Q: What does r2SCAN give for the Sc₅Ta₂B₁₂ (001) surface [P2/m]?
A: The work function is 4.16 eV.

Task: estimate the r2SCAN result for the Co₃Sn₂Ge (0001) surface [P6/mmm].
Answer: work function 4.60 eV

Q: What does r2SCAN give for the (121) facet of perovskite calcium ferrate(IV) [Pnma]?
A: The work function is 5.82 eV.

Task: estimate the r2SCAN result for the Ta₃O₂ (221) surface [P4/mmm].
Answer: work function 3.62 eV

Q: What does r2SCAN give for the beta1-Cu₃Al (211) surface [Fm-3m]?
A: The work function is 4.56 eV.

Task: estimate the r2SCAN result for the (110) surface of ScHfPt6 [Fm-3m].
Answer: work function 4.43 eV

Task: estimate the r2SCAN result for the Co₃Ni₇ (310) surface [C2/m].
Answer: work function 4.62 eV

Task: estimate the r2SCAN result for the Ca₂Pd₂Zn (001) surface [Immm].
Answer: work function 2.36 eV

Q: What does r2SCAN give for the (40-3) surface of YSc2Zr2N5 [C2/m]?
A: The work function is 1.79 eV.

Q: What does r2SCAN give for the TiNiSi-type MnCoGe (201) surface?
A: The work function is 4.42 eV.

Q: What does r2SCAN give for the (10-12) surface of Sc2MoTc3 [P63/mmc]?
A: The work function is 3.67 eV.

Task: estimate the r2SCAN+rVV10 result for the InSn (103) surface [P4/mmm].
Answer: work function 4.21 eV

Task: estimate the r2SCAN result for the Sc₂TcAl (210) surface [Fm-3m].
Answer: work function 3.50 eV

Task: estimate the r2SCAN result for the (101) facet of iridium oxide (IrO₂) [P4₂/mnm].
Answer: work function 5.33 eV

Q: What does r2SCAN give for the C40 vanadium disilicide (11-20) surface [P6₄22]?
A: The work function is 4.30 eV.
In experiments on VSi2 (P6422), the work function is 4.63 eV (photoemission in ultrahigh vacuum).

Task: estimate the r2SCAN+rVV10 result for the (11-20) surface of Ba2PtIn2As3 [P-6m2].
Answer: work function 3.64 eV